DFT results

As measured, PtTe (R-3m) has a volume of 22.65 Å³/atom (diffraction). With r²SCAN+rVV10, we obtain for rhombohedral PtTe (space group R-3m, rhombohedral) an average volume per atom of 23.1 Å³ per atom. With PBEsol, we obtain for NiAs-type MoN (+2.25% (0001) biaxial strain, out-of-plane dimension fixed) a mean density of states in a window of roughly ±0.2 eV centred on EF of 0.487 states/eV per atom, an average Fermi velocity of 6.768 10⁵ m/s, an E_strain of 23.48 meV/atom and a mean biaxial stress (tension positive) of 17.01 GPa. Calculations on monoclinic Cd4TeSeS2 (space group Cm, monoclinic) with PW91 yield a calculated smallest direct gap of 0.397 eV. In experiments on unstrained GaSe (R3m), the band gap is 2.1 eV (Photoluminescence). Calculations on γ-GaSe (space group R3m) (+2.4% biaxial strain in the (0001) plane) with GW (G0W0 from PBE) yield a calculated E_gap of 1.28 eV. Calculations on Ge3Si5 (space group Amm2) (+4.5% biaxial strain in the (001) plane, other dimensions held) with r²SCAN yield an E_strain of 49.66 meV/atom and a mean biaxial stress (tension positive) of 7.720 GPa. Calculations on Hf3SSe4Te (space group P3m1) with r²SCAN (remark: doubtful: it includes the strain energy of another functional's geometry) yield a heat of formation of -1.47 eV per atom. Calculations on rhombohedral ordered Sn0.3Si0.7 (space group R3m, rhombohedral) (ε_biax = -0.75% in the (0001) plane) with LDA yield an average volume per atom of 23.0 Å³ per atom. Calculations on rhombohedral ScBiMn2O6 (space group R3, rhombohedral) with PET-OMat-S (machine-learned potential) yield a frequency of the lowest Γ-point optical mode (negative values denote imaginary frequencies) of 121.2 1/cm. With PET-OMAD-S (machine-learned potential), we obtain for monoclinic Sc2InGaN4 (space group C2, monoclinic) a heat of formation of -0.99 eV per atom. Calculations on orthorhombic LaSbAs2I2 (space group Pmm2, orthorhombic) (P = 4 GPa) with HSE06 yield a calculated E_gap of 0.00 eV. Calculations on trigonal CdZnSSe (space group P3m1, trigonal) (ε_biax = -0.75% in the (0001) plane) with TASK yield an effective mass of electrons of 0.20 m0. With PBE, we obtain for cubic Fe5Pd5B2 (space group F-43m, cubic) an average volume per atom of 12.4 Å³ per atom. With revPBE, we obtain for monoclinic Au3Al2GaS6 (space group Cm, monoclinic) an average volume per atom of 24.7 Å³ per atom. Calculations on trigonal Al3P2As (space group P3m1, trigonal) with PBE0@PBE yield a calculated E_gap of 2.67 eV. Calculations on trigonal HfSSe (space group P3m1, trigonal) (+3% (0001) biaxial strain, out-of-plane dimension fixed) with PBE+D3(BJ) yield an avg. NN distance rNN of 2.608 Å, a smallest first-neighbour distance of hafnium of 2.564 Å and a first-shell Hf bond distance (max.) of 2.697 Å. Calculations on rhombohedral CdHgSTe (space group R3m, rhombohedral) (P = 0.5 GPa) with r²SCAN (remark: without LO-TO splitting) yield a highest phonon wavenumber at q = 0 (without LO–TO splitting) of 258 1/cm. Calculations on AgCdSb3 (space group I4mm) with PET-OMat-S (machine-learned potential) (remark: doubtful: it includes the strain energy of another functional's geometry) yield a heat of formation of 0.15 eV per atom. With PBE+D3(BJ), we obtain for rhombohedral TaSbMo2O11 (space group R3m, rhombohedral) a calculated smallest direct gap of 2.941 eV. Calculations on a nanosheet of GeBiInTe4 (uniaxial Δa/a0 = -1.2%, with a the shortest lattice vector) with PW91 (remark: doubtful: the cells may differ in a second way, such as a distortion that only some of them made, so their differences needn't come from the stated change) yield an E_vac − E_CBM of 4.92 eV. Calculations on rhombohedral ordered Sr0.5Ca0.5O (space group R-3m, rhombohedral) with MACE-MPA-0 (machine-learned potential) yield an elastic modulus C44 of 62.65 GPa. With PBE+D3(BJ)+SOC, we obtain for trigonal Ga4Al2N5P (space group P3m1, trigonal) (ε_biax = +2.4% in the (0001) plane) a mean density of states in a window of roughly ±0.4 eV centred on EF of 0.038 states/eV per atom. With PBEsol, we obtain for cubic TaC (space group Fm-3m, cubic) (fixed PaC cell) (remark: without LO-TO splitting) a highest phonon wavenumber at q = 0 (without LO–TO splitting) of 73 1/cm. Calculations on monoclinic Ir2CoNi5Si8 (space group Pm, monoclinic) (+1% [010] uniaxial strain) with PBE yield a calculated E_gap of 0.00 eV. With PBEsol, we obtain for cubic KBaPbNbO6 (space group F-43m, cubic) a mass density of 6.714 g/cc, an avg. NN distance rNN of 2.185 Å, a unit-cell parameter a of 8.274 Å and a mean distance d_avg of the 6 nearest atoms from the Pb site of 2.160 Å.